{"compound": "rhombohedral AlInO3", "space_group": "R3m, No. 160", "method": "hybrid DFT (HSE06)", "calculated band-gap energy [eV]": 3.64}
{"compound": "trigonal AlBN2", "space_group": "P-3m1, No. 164", "method": "rVV10", "atomic volume [Å³/atom]": 11.2}
{"compound": "cubic MgTe", "space_group": "F-43m, No. 216", "measured": "band gap 3.6 eV", "method": "DFT-PBE", "calculated direct band gap [eV]": 2.333}
{"compound": "Cu2GaAlO4", "space_group": "P2/m", "system": "at 10 GPa", "measured": "CuAl0.5Ga0.5O2 (alloy, R-3m) at ambient pressure: band gap 2.84 eV (optical absorption)", "method": "GW (G₀W₀@PBE)", "calculated band-gap energy [eV]": 2.68}
{"compound": "orthorhombic NbTaTi2Si2Ge2", "space_group": "Pmm2, No. 25", "system": "+1% biaxial strain in the (010) plane", "method": "DFT-PBE", "maximum first-shell Ti–neighbour separation r_max [Å]": 3.072, "strain perpendicular to the (010) plane [%]": -0.766}
{"compound": "rhombohedral NiPtTe2", "space_group": "R3m, No. 160", "system": "+2.25% biaxial strain in the (0001) plane", "method": "DFT (LDA)", "DOS within ~0.2 eV of EF [states/eV per atom]": 0.546, "average Fermi velocity [10⁵ m/s]": 6.698, "E_strain [meV per atom]": 10.28, "average of the two in-plane principal stresses (tension taken as positive) [GPa]": 3.594}
{"compound": "monoclinic Ge3Si3N8", "space_group": "C2, No. 5", "system": "+3% biaxial strain in the (001) plane", "method": "DFT-PBEsol", "E_strain [meV per atom]": 26.48, "average of the two in-plane principal stresses (tension taken as positive) [GPa]": 13.19}
{"compound": "BaSrTi2O6", "space_group": "Fm-3m", "measured": "BaSrTi2O6 (alloy, Pm-3m): smallest direct gap 3.96 eV (film, optical transmittance)", "method": "GLLB-SC", "calculated direct band gap [eV]": 3.733}